Fe2AlB2 [Cmmm], +1.6% biaxial strain in the (001) plane, other dimensions held by DFT-PBE → net magnetization 0.5 Bohr magnetons per atom [measured: Fe2AlB2 (Cmmm): net moment 0.48 μB/atom (at 2 K, by magnetometry, on a single crystal)]
Fe2O9Te3 [P6_3/m, No. 176] by DFT-r2SCAN → net magnetization 0.0 Bohr magnetons per atom
CrNiTe2 [P-3m1, No. 164], +1.5% uniaxial strain along [11-20] by DFT-PBEsol → net magnetization 0.7 Bohr magnetons per atom
CoCuNiPt [Pmmm, No. 47] by WC → net magnetization 0.7 Bohr magnetons per atom
Ag3Ir2LiO6 [C2/m, No. 12] by DFT-r2SCAN → net magnetization 0.2 Bohr magnetons per atom
Fe2IrNi2 [R-3m, No. 166] by DFT (LDA) (remark: not the ground state) → net magnetization 1.1 Bohr magnetons per atom
CrF5Ni [C2/c, No. 15] by DFT-r2SCAN → net magnetization 0.7 Bohr magnetons per atom
F6KMnV [Imma, No. 74] by PBE+U → net magnetization 0.0 Bohr magnetons per atom
Co2F10MgZn [C2, No. 5] by optB88-vdW → net magnetization 0.6 Bohr magnetons per atom
Co4ScTi [F-43m, No. 216], on the lattice of ScZrCo4 by WC → net magnetization 0.4 Bohr magnetons per atom
Fe2Ni [Cmcm, No. 63] by DFT-PBEsol → net magnetization 2.0 Bohr magnetons per atom
Na2NiCoAs2 [P-4m2], -2.25% biaxial strain in the (110) plane, other dimensions held by DFT-PBE → net magnetization 0.3 Bohr magnetons per atom
Ge2Te5V2 [P3m1, No. 156] by rVV10 → net magnetization 0.5 Bohr magnetons per atom
MnTe2 (manganese ditelluride) [Pa-3, No. 205] by LAK → net magnetization 1.2 Bohr magnetons per atom
Al2F9Fe [P-3m1, No. 164], -2% biaxial strain in the (0001) plane by DFT (LDA) → net magnetization 0.4 Bohr magnetons per atom
ThCr2Si2-type Co2LaP2 [I4/mmm, No. 139] by DFT-r2SCAN → net magnetization 0.2 Bohr magnetons per atom [measured: saturation moment per atom 0.156 μB (tetragonal, magnetic measurement)]